1. tetragonal Zn3BeTe4 (P-4m2): OFR2 calculated E_g (direct) 1.964 eV
2. Ag2HgZrS2TeSe (P1): HSE06 calculated E_g (direct) 1.382 eV, harmonic mean of the directional hole effective masses 0.729 m_e
3. CdIn4Sb4S (R3m): HISS calculated E_g (direct) 0.634 eV, harmonic mean of the directional hole effective masses 0.117 m_e
4. double perovskite Ba2ScTaO6 (Fm-3m): MGGAC calculated E_g (direct) 3.858 eV; vs measured: band gap = 4.66 eV (powder, diffuse reflectance)
5. triclinic Si2Sb2TeSe5 (P1), pressurized to 1 GPa: EV93 calculated E_g (direct) 0.741 eV
6. monoclinic In3AlS2Se4 (Cm): HSE06 calculated E_g (direct) 2.306 eV
7. hexagonal MgBaOPo (P63mc): r²SCAN+rVV10 calculated E_g (direct) 2.362 eV
8. cubic SnO (P213): SCAN calculated E_g (direct) 2.428 eV; vs measured: SnO (P4/nmm): smallest direct gap = 2.27 eV
9. trigonal Mg2Cs2Si2O7 (P-31m): r²SCAN calculated E_g (direct) 5.214 eV
10. trigonal Zn2HgCdSe4 (P3m1), under +4.5% shear between [11-20] and [1-100]: HSE06 calculated E_g (direct) 0.971 eV, strain energy per atom 3.153 meV atom⁻¹, τ 0.856 GPa
11. tetragonal NbGaBa2O6 (I4/mmm), using the Sr2GaNbO6 cell parameters: LDA calculated E_g (direct) 3.565 eV
12. cubic ordered Mg0.75Hg0.25Se (P-43m), under biaxial strain of +1.6% in the (111) plane: TASK calculated E_g (direct) 2.420 eV
13. Li7TaO6 (R3), -1.5% biaxial strain in the (11-20) plane: PBEsol calculated E_g (direct) 4.734 eV
14. KTaO3 (Pm-3m), +1.5% biaxial strain in the (110) plane: DD-r²SCANH calculated E_g (direct) 4.487 eV; vs measured: unstrained KTaO3 (Pm-3m): smallest direct gap = 4.15 eV (295 K, spectroscopic ellipsometry)
15. β-GaS: DD-PBE0 calculated E_g (direct) 2.864 eV; vs measured: smallest direct gap = 3.05 eV
16. trigonal KCs2At3 (P-3m1), using the Rb2KAt3 cell parameters: DD-r²SCANH calculated E_g (direct) 5.444 eV
17. rhombohedral ordered Sn0.5Ge1.5O3 (R3), pressurized to 1.5 GPa: HSE06 calculated E_g (direct) 4.368 eV
18. monoclinic SnHfS4 (C2/c): DD-RSH-CAM calculated E_g (direct) 1.942 eV
19. rhombohedral ordered AlP0.4As0.6 (R3m): HSE06 calculated E_g (direct) 3.035 eV
20. monoclinic GaAlSc2N4 (C2/m): HISS calculated E_g (direct) 3.432 eV, harmonic mean of the directional hole effective masses 0.649 m_e, isotropic shear modulus μ (Hill approximation) 149.6 GPa, modulus of elasticity (Hill average) 374.5 GPa, Hill-averaged Poisson ratio 0.251, longitudinal sound speed in the polycrystalline material 9.417 km s⁻¹
21. trigonal CdPb2I6 (P-31m), pressurized to 1.5 GPa: HISS+SOC calculated E_g (direct) 2.539 eV
22. LuBrI2 (P21/m): r²SCAN+D3(BJ) calculated E_g (direct) 2.967 eV
23. monoclinic AuAg2Na3F6 (C2/m), under biaxial strain of -0.8% in the (001) plane: HSE06 calculated E_g (direct) 3.424 eV
24. rhombohedral TiLa2PbO6 (R-3): HSE06 calculated E_g (direct) 3.271 eV
25. tetragonal BaSe3 (P-421m): HISS calculated E_g (direct) 2.410 eV; vs measured: smallest direct gap = 1.7 eV (powder, optical absorption edge)
26. wurtzite ZnTe (P63mc), ε_biax = +2.4% in the (10-10) plane, all other strains zero: HSE06 calculated E_g (direct) 1.942 eV; vs measured: ZnTe (P63mc): band gap = 2.3 eV (nanostructure, micro-photoluminescence of single nanowires at room temperature)
27. In2O3 (Pbcn), +4.5% biaxial strain in the (001) plane, other dimensions held: rev-vdW-DF2 calculated E_g (direct) 0.431 eV; vs measured: unstrained In2O3 (cubic bixbyite, Ia-3): optical gap = 3.75 eV
28. tetragonal Ca2SrBaAs2O (I4mm), using the BaSrCa2Sb2O cell parameters: r²SCAN calculated E_g (direct) 1.374 eV
29. trigonal ZrSiC2 (P3m1), under biaxial strain of -1.2% in the (0001) plane: QSGW calculated E_g (direct) 1.079 eV
30. BeCd3STe3 (P3m1): GLLB-SC calculated E_g (direct) 1.367 eV
31. rhombohedral Al7P5Sb2 (R3m): r²SCAN+D4 calculated E_g (direct) 1.151 eV
32. B4 ZnO, under biaxial strain of -1.2% in the (10-10) plane: TASK calculated E_g (direct) 2.116 eV; vs measured: unstrained ZnO (P63mc): band gap = 3.2 eV (bulk)